First-principles data

According to PBE0, B2 AgY has an atomic volume of 24 Å3/atom. As measured, AgY (Pm-3m) has a volume of 23.70 Å³/atom (diffraction).
According to B3LYP, hexagonal Co3LuB2 (P6/mmm) has a Co spin moment of 0.88 Bohr magnetons.
According to BEEF-vdW, sphalerite ZnTe has a longitudinal sound velocity of 3.57 km s⁻¹, a S-wave velocity VS of 1.99 km s⁻¹ and a Debye temperature of 210 K. When it is measured, the longitudinal speed of sound is 3.8 km/s (298 K) and the Debye temperature is 220 K (from elastic constants, from measured elastic constants).
At the LAK level, monoclinic Al2SrO4 shows an atomic volume of 14 Å3/atom. Experiment gives it a volume of 13.71 Å³/atom (diffraction).
According to MS2, brannerite-type V2MgO6 has a unit-cell edge length a of 9.297 Å, a length of lattice vector b of 3.454 Å, a c-axis length of 6.746 Å and a lattice angle β of 112.07 degrees. In experiments on it, a = 9.296, b = 3.5, c = 6.741 Å (monoclinic brannerite-type, powder XRD, on the paper's own axes).
According to LAK, trigonal Pb5Ge3O11 (P3) has an elastic modulus C33 of 85.7 GPa, an elastic modulus C44 of 19.9 GPa and an elastic modulus C66 of 20.2 GPa. In experiments on it, the C33 is 93 GPa (298 K, ultrasonic pulse superposition), the C44 is 22.4 GPa (298 K, ultrasonic pulse superposition) and the C66 is 21.1 GPa (298 K, ultrasonic).
At the BEEF-vdW level, rock salt RbCl (remark: without LO-TO splitting) shows a highest phonon wavenumber at q = 0 (without LO–TO splitting) of 104 cm^-1. Experimentally, RbCl (Fm-3m) has a highest zone-centre phonon of 118 cm⁻¹ (film, far-infrared transmission).
At the RPBE level, monoclinic GdNO5H2 (P21) (remark: it relaxed far from the starting structure) shows a formation energy of -1.3 eV per atom.
At the revPBE level, rhombohedral CsGeBr3 (R3m) (remark: it relaxed far from the starting structure) shows a unit-cell edge length a of 8.206 Å and a c-axis length of 12.489 Å. Experiment gives it a = 7.899, c = 9.998 Å (powder X-ray diffraction).
At the B3LYP level, NaBH4 (P42/nmc) shows a unit-cell edge length a of 4.384 Å and a c-axis length of 5.877 Å. When it is measured, a = 4.332, c = 5.869 Å (10 K, neutron powder diffraction).
According to HSE06 hybrid DFT, wurtzite-stannite ZnCu2SiS4 (on the r2SCAN structure) has a calculated lowest direct bandgap of 2.67 eV. In the lab, it shows a smallest direct gap of 3.39 eV (wurtz-stannite, single crystal, E perpendicular to c, extrapolated to 0 K, piezoreflectance).
According to revPBE+D3, monoclinic La2O6S (C2/c) has a formation energy of -2.7 eV per atom.
According to rVV10, sillenite Bi12GeO20 has a calculated lowest direct bandgap of 2.58 eV.
At the r2SCAN meta-GGA level, α-MoNa2O4 shows an ε∞ of 2.79.
According to r²SCAN0, marcasite-type RuSb2 (Pnnm) has a Debye temperature of 401 K. When it is measured, the Debye temperature is 359 K (single crystal, calorimetric, specific heat).
At the rVV10 level, B27 FeB shows a formation energy of -0.3 eV per atom. In experiments on it, the formation enthalpy is -71.13 kJ/mol (298 K).